According to TPSS, tantalum monosulfide (P6$_3$/mmc) has a volume per atom of 15 A^3/atom.

At the HSE06+D3(BJ) level, ordered Si$_{0.75}$Ge$_{0.25}$S$_2$ (P1) shows a volume per atom of 22 A^3/atom.

According to DFT-PBEsol, Mg$_6$SSe$_2$Te$_3$ (Pm) (-2.4% (100) biaxial strain) has a volume per atom of 28 A^3/atom.

According to DFT (LDA), 3R-tungsten disulfide (R3m) ([11-20] axis strained uniaxially by +2.4%) has a volume per atom of 17 A^3/atom. Measurements on unstrained WS2 (R3m) find a volume of 17.74 Å³/atom (diffraction).